Formula & Space group & Method & Remark & Result & experiment \\
\hline
tetragonal LaMo$_2$Sn$_2$C & #123 & PBEsol & without LO-TO splitting & highest zone-center phonon 440 cm-1 & - \\
monoclinic Ni$_2$Pt$_2$Al & #12 & HSE06 & - & density of states within about 0.4 eV of the Fermi level 0.583 states/eV per atom; highest zone-centre vibration of the computed cell 326.9 cm⁻¹; energy of mixing from Ni4Al and Pt4Al in the I4/m structure -87.61 meV/atom & - \\
monoclinic AgAl & #10 & r2SCAN+SOC & - & volume 16 Å³/atom & AgAl (R-3m): volume = 17.18 Å³/atom (diffraction) \\
Ti6Al2As & P-62m & r2SCAN & - & resistivity from phonons at 300 K (in the basal plane) 123.4 μΩ cm; resistivity from phonons at 300 K (along c) 15.22 μΩ cm; electron-phonon coupling constant λ 0.253; electrons' mean free path at 300 K 4.994 nm & - \\
Ga2S2Te & I41md & r2SCAN & doubtful & lattice thermal conductivity along the c axis at 300 K 4.617 W/(m K) & - \\
monoclinic CGeSi$_4$ & #8 & PBEsol & - & formation energy 0.2 eV/atom & - \\
BaYAgSTeSe & Cmc21 & PBEsol & - & density 6.001 g/cm³; mean distance to the nearest neighbour 2.721 Å; lattice constant a 4.255 Å; lattice constant b 14.18 Å; lattice constant c 10.51 Å; mean distance from Se to its 3 nearest neighbours 2.784 Å & - \\
In3Al3P5Sb & P3m1 & r2SCAN+rVV10 & doubtful: it includes the strain energy of another functional's geometry & formation energy -0.4 eV/atom & - \\